DFT results

At the r²SCAN level, LiMg3P3O11 (Pnma) shows a volume of 11.0 Å³ per atom. Measurements on LiMg3P3O11 (Pnma) find a volume of 11.06 Å³/atom (298 K, diffraction).

According to r²SCAN, AgNa2F4 (P21/c) (remark: the magnetic order is undecided) has a largest atomic moment of 0.57 μB, a magnetisation of 0.00 T and a lead of parallel spins over the best other order of 0.0 meV per magnetic atom.